Computed values

Task: estimate the PBE0@PBE result for SrGaSiH (P3m1) (+1% biaxial strain in the (0001) plane).
Answer: theoretical smallest direct gap 2.215 eV

Task: estimate the r2SCAN meta-GGA result for MgGeN2 (P3m1) (+1.5% biaxial strain in the (0001) plane).
Answer: theoretical band gap 0.40 eV
As measured, MgGeN2 (Pna21) has a band gap of 4.28 eV (film, optical transmittance).

Task: estimate the rigid-ion Morse (force field) result for MgO (+1% biaxial strain in the (111) plane).
Answer: energy relative to the unstrained cell 1.995 meV/atom and mean in-plane stress, positive in tension 3.300 GPa

Q: What does DFT-LDA give for MoP (P-6m2) (-0.75% uniaxial strain along [1-100])?
A: The density of states within about 0.2 eV of the Fermi level is 0.380 states/eV per atom, the mean Fermi velocity is 6.348 10⁵ m/s, the Drude plasma energy (mean over directions) is 5.591 eV, the resistivity times mean free path, ρλ (mean over directions) is 10.94 10⁻¹⁶ Ω m², the energy relative to the unstrained cell is 0.767 meV/atom and the uniaxial stress, positive in tension is -2.338 GPa.

Task: estimate the DFT (PBEsol) result for Ta (Im-3m) (+1% biaxial strain in the (001) plane).
Answer: volume 17.8 Å³ per atom
In the lab, unstrained Ta (Im-3m) shows a volume of 18.06 Å³/atom (diffraction).

Task: estimate the r2SCAN meta-GGA result for LiCu3 (Pm-3m).
Answer: theoretical band gap 0.00 eV

Q: What does DFT (PBE) give for ScGaAlN3 (P3m1)?
A: The theoretical smallest direct gap is 2.057 eV.

Task: estimate the DFT (PBE) result for KNa3O2 (Pn-3m).
Answer: highest zone-centre vibration of the computed cell 397.4 cm⁻¹ and energy of mixing from Na2O and K2O in the Fm-3m structure 74.34 meV/atom

Q: What does rev-vdW-DF2 give for Ta3AlC (Pm-3m)?
A: The formation energy is -0.12 eV per atom.

Q: What does DFT (PBEsol) give for Ti2ZrC3 (I4/mmm)?
A: The phonon-limited resistivity at 300 K is 21.4 μΩ cm.

Task: estimate the PET-OMat-S (machine-learned potential) result for NbVC2 (P-6m2).
Answer: formation energy -0.32 eV per atom

Q: What does PET-MAD-S 1.6 (machine-learned potential) give for MoH2 (I4/mmm) (on the lattice of TiH2) (remark: doubtful: it relaxed to a cell whose proportions differ from the given one's by over 8%)?
A: The elastic constant C44 is 122.2 GPa, the Poisson's ratio (Hill average) is 0.249, the longitudinal speed of sound in a polycrystal is 6.666 km/s, the transverse speed of sound in a polycrystal is 3.855 km/s and the elastic Debye temperature is 659.1 K.

Task: estimate the DFT (PBEsol) result for MoTa (Pm-3m).
Answer: phonon-limited resistivity at 300 K 4.2 μΩ cm

Q: What does DFT (PBEsol) give for tetragonal BaO2 (-2.4% biaxial strain in the (001) plane)?
A: The lattice constant a is 3.683 Å, the lattice constant c is 6.838 Å, the density is 6.063 g/cm³, the mean distance to the nearest neighbour is 1.880 Å, the longest distance from Ba to its first shell of neighbours is 2.707 Å and the strain normal to the (001) plane is 1.272 %.
Experimentally, unstrained BaO2 (C11, I4/mmm) has a = 3.79 Å. Experimentally, unstrained BaO2 (tetragonal, I4/mmm) has a density of 5.43 g/cm³.

Q: What does DFT (PBEsol) give for AgPt (R-3m) (on the lattice of PtCu)?
A: The resistivity times mean free path, ρλ (in the basal plane) is 6.631 10⁻¹⁶ Ω m² and the resistivity times mean free path, ρλ (along c) is 15.93 10⁻¹⁶ Ω m².

Q: What does SCAN give for ZnO (F-43m) (+1.5% biaxial strain in the (001) plane)?
A: The energy relative to the unstrained cell is 2.176 meV/atom and the mean in-plane stress, positive in tension is 1.745 GPa.

Task: estimate the HSE03 result for PdSr2O3 (Immm).
Answer: theoretical smallest direct gap 1.999 eV

Q: What does r2SCAN meta-GGA give for Nb3Sb (Pm-3n) (-3.6% uniaxial strain along [001]) (remark: doubtful)?
A: The density of states within about 0.2 eV of the Fermi level is 0.428 states/eV per atom.

Q: What does DFT (PBEsol) give for Zn2MgS2Se (I-4m2)?
A: The formation energy is -0.95 eV per atom.

Task: estimate the rigid-ion Morse (force field) result for ordered Mg0.75Zn0.25O (P4/mmm) (-2.4% biaxial strain in the (001) plane, other dimensions held).
Answer: energy relative to the unstrained cell 15.37 meV/atom and mean in-plane stress, positive in tension -11.79 GPa

Task: estimate the PET-OMAD-S (machine-learned potential) result for NbP2 (C2/m).
Answer: bulk modulus 146 GPa

Task: estimate the r2SCAN meta-GGA result for W2CSi (P-6m2).
Answer: bulk modulus 298 GPa

Task: estimate the r2SCAN meta-GGA result for CsHgBr3 (Pm-3m) (remark: doubtful).
Answer: density of states within about 0.2 eV of the Fermi level 0.105 states/eV per atom

Q: What does DFT (PBEsol) give for InAuO2 (P6_3/mmc)?
A: The shear modulus (Hill average) is 34.28 GPa, the Young's modulus (Hill average) is 94.85 GPa, the elastic constant C11 is 172.6 GPa, the elastic constant C12 is 81.18 GPa, the elastic constant C13 is 114.5 GPa and the elastic constant C33 is 340.6 GPa.